DFT results

TaTi2C2Si in P3m1; PET-OMat-S (machine-learned potential); atomic volume: 12.4 Å3/atom
Hf3N2O3 in Cmcm; PET-OMat-S (machine-learned potential); atomic volume: 14.1 Å3/atom
3C-SiC, biaxial ε∥ = -3%, (111) plane; PBE+D3; atomic volume: 9.9 Å3/atom; vs experiment: unstrained SiC (F-43m): volume = 10.35 Å³/atom (diffraction)
Cs3GaP2 in C2/c; PET-OMat-S (machine-learned potential); atomic volume: 47.2 Å3/atom; vs experiment: Cs3GaP2 (P21/c): volume = 37.64 Å³/atom (diffraction)
TiW2CN2 in P-6m2; PET-OMat-S (machine-learned potential); atomic volume: 10.3 Å3/atom
LiBiHf2O6 in I-42m, at 16 GPa; CHGNet 0.3.0 (machine-learned potential); atomic volume: 12.0 Å3/atom
NiCu3 in I4/mmm; PBEsol; atomic volume: 11.1 Å3/atom
BPS4 in I222; rev-vdW-DF2; atomic volume: 21.3 Å3/atom; vs experiment: volume = 22.15 Å³/atom (diffraction)
ZnSnN2 in P-6m2; rVV10; atomic volume: 15.8 Å3/atom
SnSiC2 in P6_3mc; revPBE+D3; atomic volume: 13.2 Å3/atom
Li4SbNbO6 in C2; MACE-MPA-0 (machine-learned potential); atomic volume: 10.8 Å3/atom
Mn2Ni4MgGa in R-3m; PBEsol; atomic volume: 12.0 Å3/atom
ZrWGa6 in C2/m, biaxial ε∥ = -1%, (010) plane; MACE-MPA-0 (machine-learned potential); atomic volume: 16.0 Å3/atom
TaNbC2 in Pmmn; SevenNet-l3i5 (machine-learned potential); atomic volume: 11.4 Å3/atom
2H-Ag, biaxial ε∥ = -0.75%, (0001) plane; PBE; atomic volume: 17.7 Å3/atom; vs experiment: unstrained Ag (P63/mmc): volume = 17.81 Å³/atom (diffraction)
Sr2ZrSnO6 in Fm-3m; PBEsol; atomic volume: 13.7 Å3/atom